- Ga5PAs4 in Imm2, (100) surface, 4.0 Å film: DFT-LDA computed band gap 1.61 eV; vs measured: bulk Ga5PAs4 (alloy, F-43m): band gap = 1.62 eV (300 K)
- Sr2Pt4Si3 in I-4m2, (100) surface, 8.3 Å film: r²SCAN+D3(BJ)-ATM density of states within about 0.2 eV of the Fermi level 0.516 states/eV per atom
- Pt4Si(100) surface in P4/nmm, 3.9 Å thick: r2SCAN meta-GGA work function 5.21 eV
- AuAsTe(100) surface in C2/m, 17.2 Å thick: PET-OMat-S (machine-learned potential) surface energy 0.42 J/m2